DFT results

Nb4O5 in P4_2/nmc ((110) plane strained biaxially by -1.6%) was studied in GGA-PBEsol, where its mean atomic volume equals 11 A^3/atom. As measured, unstrained Nb4O5 (P42/nmc) has a volume of 11.83 Å³/atom (diffraction).
GaGeTe3 in P-31m was studied in r²SCAN+rVV10, where its mean atomic volume equals 30 A^3/atom.
Bi2CN2O2 in P-3m1 was studied in SevenNet-l3i5 (machine-learned potential), where its mean atomic volume equals 16 A^3/atom.
Hf4CN2 in P-1 was studied in MACE-MPA-0 (machine-learned potential), where its mean atomic volume equals 14 A^3/atom.
Ga3Pt2SrBa in Cm was studied in PET-OMat-S (machine-learned potential), where its mean atomic volume equals 24 A^3/atom.
Al2Ga4PSb5 in P3m1 (+2.25% [1-100] uniaxial strain) was studied in r²SCAN, where its mean atomic volume equals 28 A^3/atom.
Within r²SCAN, Ca6Cd2N in Fm-3m (+1% biaxial strain in the (111) plane) is found to have a mean atomic volume of 29 A^3/atom.
stannite-type SnCdCu2Te4 (+1.5% [100] uniaxial strain) was studied in SOGGA, where its mean atomic volume equals 29 A^3/atom.
HgCd3Se2Te2 in Amm2 was studied in r²SCAN, where its mean atomic volume equals 32 A^3/atom.
Within rVV10, Ga2AuRuLa in P4/nmm is found to have a mean atomic volume of 21 A^3/atom.
Within optB88-vdW, CH3Cl in Cmc2_1 (under an applied pressure of 4.5 GPa) is found to have a mean atomic volume of 9 A^3/atom.
Ca3MgMo4O16 in C2 was studied in PET-MAD-S 1.6 (machine-learned potential), where its mean atomic volume equals 12 A^3/atom.
Nb6Cr in C2/m (+2% biaxial strain in the (010) plane) was studied in GFN1-xTB (tight binding), where its mean atomic volume equals 18 A^3/atom.
Al2In2STe3 in P3m1 ((0001) plane strained biaxially by +1%) was studied in r²SCAN+D3(BJ), where its mean atomic volume equals 32 A^3/atom.
BaSiP2O8 in C2/m was studied in r²SCAN, where its mean atomic volume equals 12 A^3/atom.
NiCo5Ir in Cmcm was studied in r²SCAN (remark: doubtful), where its mean atomic volume equals 11 A^3/atom.